[r2SCAN + spin-orbit coupling] Sc2MnIn [P4/mmm, no. 123]: spin-only magnetisation = 0.42 T
[r2SCAN + spin-orbit coupling] ScZrCoIr [F-43m, no. 216]: spin-only magnetisation = 0.18 T
[r2SCAN + spin-orbit coupling] Co5Cu [Amm2, no. 38]: spin-only magnetisation = 1.62 T
[r2SCAN + spin-orbit coupling] Mn3Ni9Ga4 [Pm-3m]: spin-only magnetisation = 0.95 T
[r2SCAN + spin-orbit coupling] gamma′-Fe4N [Pm-3m]: spin-only magnetisation = 2.32 T [observed: saturation magnetisation = 1.81 T (γ′, antiperovskite, 298 K)]
[r2SCAN + spin-orbit coupling] CeMnNi4 [F-43m, no. 216]: spin-only magnetisation = 0.71 T [observed: net moment = 0.823 μB/atom (at 2 K, by magnetisation measurements)]
[r2SCAN + spin-orbit coupling] SrMnGe3 [P6_3/mmc, no. 194]: spin-only magnetisation = 0.31 T
[r2SCAN + spin-orbit coupling] ScFe5Al7 [Imm2, no. 44]: spin-only magnetisation = 0.65 T
[r2SCAN + spin-orbit coupling] MnRh4Al3 [Pmmm, no. 47]: spin-only magnetisation = 0.50 T
[r2SCAN + spin-orbit coupling] TiCoPtIn [F-43m]: spin-only magnetisation = 0.37 T
[r2SCAN + spin-orbit coupling] K2NaNiF6 [I4/mmm]: spin-only magnetisation = 0.09 T
[r2SCAN + spin-orbit coupling] AgMn2S4 [Fd-3m, no. 227]: spin-only magnetisation = 0.61 T
[r2SCAN + spin-orbit coupling] CrAl10 [Fd-3m, no. 227]: spin-only magnetisation = 0.08 T
[r2SCAN + spin-orbit coupling] MnFe3Co4 [Im-3m, no. 229]: spin-only magnetisation = 2.40 T
[r2SCAN + spin-orbit coupling] Y2Fe3Ru [P6_3/mmc, no. 194]: spin-only magnetisation = 0.78 T
[r2SCAN + spin-orbit coupling] Mn2TiSi [Fm-3m, no. 225]: spin-only magnetisation = 0.49 T